Computed values

Within optB88-vdW, Cu3 Sb1 Te4 (space group I$\bar{4}$2m) (+3% biaxial strain in the (001) plane) is found to have a mean density of states in a window of roughly ±0.2 eV centred on E$_F$ of 0.390 states/eV per atom.

NaInGeS4 (space group I-4) was studied in DFT-r2SCAN, where its effective mass of electrons equals 0.40 mₑ.

Mn1 Ru1 Zn4 (space group Immm) was studied in HSE12 (remark: not the ground state), where its computed VBM–CBM gap equals 0.00 eV.

Mn3ZnGe2 (space group P6/mmm) was studied in DFT-PBEsol, where its lowest Γ-point phonon frequency excluding acoustic modes (imaginary reported as negative) equals 31.85 cm⁻¹.

Within DFT-r2SCAN, Ce2 Cl5 N2 (space group Cmmm) (at 1 GPa) is found to have a cell parameter a of 8.402 Å, a lattice parameter b of 13.78 Å, a cell parameter along the c axis of 4.038 Å, a mass per unit volume of 3.449 g/cm³, a nearest-neighbor distance averaged over all atoms of 2.445 Å and a minimum distance from Ce to its nearest neighbors of 2.019 Å.

H1 Li1 Se1 Zn1 (space group R$\bar{3}$m) was studied in DFT-PBEsol, where its ΔH$_f$ equals -0.55 eV per atom.

Within rMS-RPBEl, Ag7 Au1 Ga2 Sb1 (space group Cm) (remark: doubtful: it includes the strain energy of another functional's geometry) is found to have a ΔH$_f$ of -0.04 eV per atom.

Experimentally, BaO (phase not stated) at ambient pressure has an electron mass of 0.59 m_e (600 K, Hall mobility). Within DFT-r2SCAN, B8 barium oxide (at 16 GPa) is found to have an effective mass of electrons of 0.47 mₑ.

C3 La2 Mo2 (space group C2/m) (+1.5% biaxial strain in the (100) plane) was studied in DFT-PBEsol (remark: doubtful: the average over energy may be far from the value at the Fermi level itself, and can even change the other way), where its mean density of states in a window of roughly ±0.2 eV centred on E$_F$ equals 0.406 states/eV per atom.

Within DFT-HSE06, Co9AgCu2 (space group P-1) (-1.5% biaxial strain in the (001) plane, other dimensions held) is found to have a mean density of states in a window of roughly ±0.4 eV centred on E$_F$ of 0.294 states/eV per atom, a spin polarisation in the vicinity of the Fermi level of -28.44 %, a largest atomic spin magnetic moment of 2.196 Bohr magnetons, an energy relative to the unstrained structure of 5.299 meV per atom and an average in-plane stress (tensile positive) of -4.663 GPa.

Ag1 Cu7 (space group P$\bar{6}$m2) was studied in revTPSS, where its mean density of states in a window of roughly ±0.2 eV centred on E$_F$ equals 0.316 states/eV per atom.

Ta2W4C3N3 (space group P3m1) was studied in DFT-PBEsol, where its C$_{33}$ equals 855.9 GPa, its C$_{44}$ equals 220.5 GPa, its Poisson's ratio (Voigt–Reuss–Hill average) equals 0.240, its longitudinal wave velocity of the polycrystalline aggregate equals 6.705 km s⁻¹, its v$_t$ (polycrystal) equals 3.921 km s⁻¹ and its elastic-constant Debye temperature T$_D$ equals 592.4 K.

Within GAM, Ba1 Cd2 Pd1 (space group Cmcm) (remark: doubtful: the k-mesh, or the interpolation on it, may be too coarse) is found to have a mean density of states in a window of roughly ±0.2 eV centred on E$_F$ of 0.527 states/eV per atom.

Ge3Ga2Se3Te3 (space group R3m) was studied in r2SCAN+rVV10, where its cell volume per atom equals 24.9 Å^3/atom.

Within DFT-r2SCAN, In2AlSe4 (space group I-4) (+1.5% biaxial strain in the (001) plane, other dimensions held) is found to have a nearest-neighbor distance averaged over all atoms of 2.500 Å, a minimum distance from In to its nearest neighbors of 2.615 Å and a longest center-to-vertex distance in the In coordination polyhedron of 2.850 Å.

C3 N2 V2 Zr3 (space group I4/mmm) was studied in MACE-MPA-0 (machine-learned potential), where its lowest Γ-point phonon frequency excluding acoustic modes (imaginary reported as negative) equals 100.4 cm⁻¹.

Experimentally, unstrained Ga2S3 (Cc) has a band gap of 3.2 eV. Within optB88-vdW, Ga2S3 (space group I41md) (+1% uniaxial strain along [001]) is found to have a computed min. direct gap of 2.410 eV.

Within DFT-r2SCAN, CaRh3Si2 (space group P6/mmm) is found to have a cell volume per atom of 16.1 Å^3/atom.

Within DFT-HSE06, In1 Ni1 Sn1 (space group F$\bar{4}$3m) is found to have a cell volume per atom of 19.4 Å^3/atom.

Within HSE06+BSE, wolframite-type scandium tantalate (space group P2/c) is found to have a binding energy E$_b$ of the lowest-energy direct exciton of 0.860 eV, an optical gap (lowest bright exciton) of 5.113 eV and a n$_{BSE}$(589 nm) of 2.217.

Within BLYP, Ag3CuBr8 (space group R-3m) (at 1 GPa) is found to have a mean density of states in a window of roughly ±0.4 eV centred on E$_F$ of 0.971 states/eV per atom.

As measured, CS2 (Cmce) has a highest zone-centre phonon of 1530 cm⁻¹ (ATR infrared). carbon disulfide (space group P4$_2$/mnm) was studied in DFT (LDA) (remark: without LO-TO splitting), where its highest optical phonon frequency at Γ equals 1531 cm⁻¹.

Within DFT-PBEsol, Cs1 I5 Mg2 (space group C2) is found to have a ΔH$_f$ of -1.33 eV per atom.

Within DFT-r2SCAN, ordered Cd$_{0.5}$Hg$_{0.5}$Se$_{0.25}$Te$_{0.75}$ (space group Cm) is found to have a ΔH$_f$ of -0.39 eV per atom.